YbAuSn (Imm2): theory against experiment

### Volume
| source | value | notes |
|---|---|---|
| r2SCAN | 23.42 Å³/atom | calculated |
| expt. | 23.23 Å³/atom | diffraction |